Simulation summary

With DFT (PBEsol), we obtain for ScPtBi in F-43m a bulk modulus of 110 GPa.
Calculations on ordered HgS₀.₂₅Se₀.₇₅ in P3m1 with DFT (PBEsol) yield a bulk modulus of 53 GPa.
Calculations on Ru₃Al₅ in P4mm with PET-OMat-S (machine-learned potential) yield a bulk modulus of 126 GPa.
Calculations on Cu₂HgSiS₄ in I4̄2m with DFT (PBEsol) yield a bulk modulus of 85 GPa.
With DFT (PBEsol), we obtain for Nb₄AlSiC₂ in P6̄m2 a bulk modulus of 198 GPa.
Calculations on Ca₂MgSi₃ in R3̄m with DFT (PBEsol) yield a bulk modulus of 61 GPa.
With DFT (PBEsol), we obtain for PdAgO₂ in C2/m a bulk modulus of 89 GPa.
With WC, we obtain for CdPtH6 in R-3 a bulk modulus of 38 GPa.
With PET-OMAD-S (machine-learned potential), we obtain for L12 YAl3 in Pm-3m a bulk modulus of 80 GPa.
Calculations on Sr3Al2O6 in I4/mmm with MACE-MPA-0 (machine-learned potential) yield a bulk modulus of 120 GPa.
Calculations on Ga4SnAs2Se in I-42m with SevenNet-l3i5+D3(BJ) (machine-learned potential) yield a bulk modulus of 61 GPa.
With PET-OMat-S (machine-learned potential), we obtain for YAuNiGe₂ in I4̄m2 a bulk modulus of 104 GPa.
Measurements on LiN3 (C2/m) find a bulk modulus of 19.1 GPa (equation of state). With PET-OMat-S (machine-learned potential), we obtain for LiN3 in R-3m (remark: doubtful: the cell is unstable against strain in DFT) a bulk modulus of 33 GPa.
With PET-OMAD-S (machine-learned potential), we obtain for monocalcium gallate (CaGa₂O₄) in Fd3̄m a bulk modulus of 155 GPa.
Calculations on Mo₂SSeTe₂ in R3m with rVV10 yield a bulk modulus of 48 GPa.
With N12, we obtain for Sr3Se2Te in P-3m1 a bulk modulus of 39 GPa.